DFT results

With PBEsol, we obtain for Y2AlInO6 [Cm] ((100) biaxial strain, ε = -1%) a volume of 12.5 Å³/atom.

Calculations on InAlBP3 [Pmn2_1] with r²SCAN+D3(BJ)-ATM yield a volume of 18.5 Å³/atom.

With MS0, we obtain for Ti3CN2 [I4/mmm] a volume of 9.7 Å³/atom.

Calculations on Ti5In [P4/mmm] with N12 yield a volume of 17.4 Å³/atom.

With r²SCAN+D4, we obtain for PNO [I212121] (+0.8% uniaxial strain along [100]) a volume of 12.3 Å³/atom.

With r²SCAN, we obtain for PtCuPS2 [Cmc2_1] a volume of 16.6 Å³/atom.

Calculations on wurtzite cadmium oxide with LDA yield a volume of 15.6 Å³/atom. Experiment gives CdO (Fm-3m) a volume of 12.94 Å³/atom (diffraction).

Calculations on InAl4PAs4 [Imm2] with HSE06 yield a volume of 23.4 Å³/atom.

Calculations on AuPd2Zn [P4/mmm] with r²SCAN yield a volume of 15.2 Å³/atom.

With PET-OMat-S+D3(BJ) (machine-learned potential), we obtain for MgZn5S2Te4 [Cm] a volume of 25.6 Å³/atom.

Calculations on ZnPb2Se3 [P-3m1] with r²SCAN yield a volume of 25.6 Å³/atom.

Calculations on VPdSb [F-43m] (under 2.5 GPa pressure) with MS-PBEl yield a volume of 19.3 Å³/atom.

Calculations on Ta2WZrC4 [Cmmm] with PBEsol yield a volume of 11.1 Å³/atom.

Calculations on ordered Hf0.5Zr0.5V5 [C2/m] with r²SCAN+SOC yield a volume of 14.8 Å³/atom.

With HSE06, we obtain for L12 FePt3 (uniaxially strained by -1.5% along [110]) (remark: not the ground state) a volume of 14.6 Å³/atom. Experimentally, unstrained FePt3 (Pm-3m) has a volume of 14.42 Å³/atom (diffraction).

With BEEF-vdW, we obtain for MoNbCu3Al3 [P4mm] a volume of 14.7 Å³/atom.

Calculations on YLuV2Se8 [I-4] with HSE06 yield a volume of 24.6 Å³/atom.

Calculations on orthorhombic tungsten diphosphide ((100) biaxial strain, ε = -1%) with HSE06 yield a volume of 14.3 Å³/atom. Measurements on unstrained WP2 (Cmc21) find a volume of 14.64 Å³/atom (diffraction).

With r²SCAN, we obtain for L21 MnCo2Si ((110) biaxial strain, ε = +1.5%) a volume of 11.1 Å³/atom. Measurements on unstrained MnCo2Si (Fm-3m) find a volume of 11.09 Å³/atom (diffraction).

With r²SCAN, we obtain for Y2Fe2CSi2 [C2/m] (under 1.5 GPa pressure) a volume of 15.1 Å³/atom.

Calculations on BiSb3 [R-3m] with r²SCAN+rVV10 yield a volume of 32.4 Å³/atom.

Calculations on YScCu2 [Fm-3m] with PET-OMat-S (machine-learned potential) yield a volume of 19.1 Å³/atom.

Calculations on ordered PbSe0.8Te0.2 [R-3m] ((0001) biaxial strain, ε = -2%) with r²SCAN yield a volume of 29.9 Å³/atom.

With HSE06, we obtain for Ag2HgGeTeSSe2 [P1] a volume of 27.2 Å³/atom.

Calculations on SrPb2Te3 [P-3m1] with rev-vdW-DF2 yield a volume of 36.5 Å³/atom.

Calculations on YAuSi [P63mc] with OFR2 yield a volume of 20.2 Å³/atom. Experimentally, it has a volume of 20.03 Å³/atom (diffraction).

Calculations on Nb6RuAlC4 [P-6m2] with PBEsol yield a volume of 13.0 Å³/atom.

With PBEsol, we obtain for RbAlO2 [I-42d] a volume of 15.3 Å³/atom. Measurements on RbAlO2 (Fd-3m) find a volume of 15.47 Å³/atom (diffraction).

With LDA, we obtain for Al4N3P [P3m1] (under 12 GPa pressure) a volume of 11.4 Å³/atom.

Calculations on TaNi [P4/nmm] ((001) biaxial strain, ε = +1.5%) with LDA yield a volume of 14.0 Å³/atom.

Calculations on Cs2BaSrCl6 [P4/m] with BEEF-vdW yield a volume of 39.9 Å³/atom.

Calculations on CrAl2ScN [P4/mmm] with PET-OMat-S (machine-learned potential) yield a volume of 14.1 Å³/atom.